Simulation summary

r2SCAN meta-GGA predicts that Fe3GeSi3 (space group Pmma) has a bulk elastic modulus of 215 GPa.
r2SCAN meta-GGA predicts that Ti4O (space group Pmmm) has a bulk elastic modulus of 145 GPa.
r2SCAN meta-GGA gives A15 Fe (space group Pm-3n) a bulk elastic modulus of 167 GPa. In experiments on Fe (alpha (bcc), Im-3m), the bulk modulus is 164 GPa (powder, 298 K, X-ray diffraction in diamond anvil cell).
r2SCAN meta-GGA gives BaHfZr5Pb (space group Cmcm) a bulk elastic modulus of 46 GPa.
r2SCAN+rVV10 predicts that IrF3 (space group R-3c) has a bulk elastic modulus of 77 GPa.
r2SCAN meta-GGA gives HfMn2Al5 (space group I4/mmm) a bulk elastic modulus of 105 GPa.
r2SCAN+rVV10 predicts that La23CmCu24Bi32 (space group I-4) has a bulk elastic modulus of 71 GPa.
r2SCAN meta-GGA predicts that Ti18Mo6N23 (space group Pmmm) has a bulk elastic modulus of 305 GPa.
r2SCAN+rVV10 gives MgZnHfS4 (space group P4122) a bulk elastic modulus of 82 GPa.
DFT (PBEsol) gives Cr5B4 (space group P42/mmc) a bulk elastic modulus of 314 GPa.
r2SCAN meta-GGA gives NaAlO2 (space group Cm) a bulk elastic modulus of 88 GPa.
r2SCAN meta-GGA predicts that La2Co6Al27 (space group R-3m) has a bulk elastic modulus of 93 GPa.
r2SCAN+rVV10 predicts that CdSnAs2 (space group Pbam) has a bulk elastic modulus of 26 GPa.
r2SCAN+rVV10 predicts that CdGa2Se4 (space group R3) has a bulk elastic modulus of 35 GPa. Experimentally, CdGa2Se4 (defect chalcopyrite, I-4) has a bulk modulus of 42 GPa (high-pressure X-ray diffraction).
r2SCAN meta-GGA predicts that MgAl12 (space group R-3) has a bulk elastic modulus of 87 GPa.
r2SCAN meta-GGA predicts that BaCu4Se3 (space group Cmcm) has a bulk elastic modulus of 60 GPa.
r2SCAN meta-GGA gives UCo15Ga16 (space group Fm-3m) a bulk elastic modulus of 168 GPa.
r2SCAN meta-GGA gives ordered Sr2Ca3O13P3 (space group P-1) a bulk elastic modulus of 89 GPa.
r2SCAN meta-GGA predicts that MnHf29N40 (space group Cm) has a bulk elastic modulus of 204 GPa.
r2SCAN meta-GGA gives Mg4Al6OS12 (space group I-43m) a bulk elastic modulus of 59 GPa.
r2SCAN+rVV10 gives Na7AgSi8O8N8 (space group P1) a bulk elastic modulus of 120 GPa.
r2SCAN+U gives Mn2GeO6 (space group P42/mnm) a bulk elastic modulus of 249 GPa.
r2SCAN+rVV10 predicts that CsInTe2 (space group C2/c) has a bulk elastic modulus of 19 GPa.
r2SCAN meta-GGA predicts that Cs6Cu12ScTi2Mo2ReTe8Se12S4 (space group Pm) has a bulk elastic modulus of 19 GPa.
r2SCAN meta-GGA predicts that Na2NbSbO6 (space group P21/c) has a bulk elastic modulus of 140 GPa.
r2SCAN+U gives Cu6SnO8 (space group Fm-3m) a bulk elastic modulus of 149 GPa.
r2SCAN meta-GGA gives Zr6SiSb2 (space group Immm) a bulk elastic modulus of 114 GPa.
r2SCAN meta-GGA predicts that Fe3As2 (space group C2/m) has a bulk elastic modulus of 107 GPa.
r2SCAN+rVV10 gives RuIrSbTeS2 (space group P21) a bulk elastic modulus of 152 GPa.
r2SCAN+U predicts that Li4Mn2TiSnO8 (space group P4122) has a bulk elastic modulus of 103 GPa.
r2SCAN meta-GGA gives NiPdAl2Si2 (space group P-4m2) a bulk elastic modulus of 146 GPa.
r2SCAN meta-GGA predicts that LuZr2As3 (space group P-3m1) has a bulk elastic modulus of 111 GPa.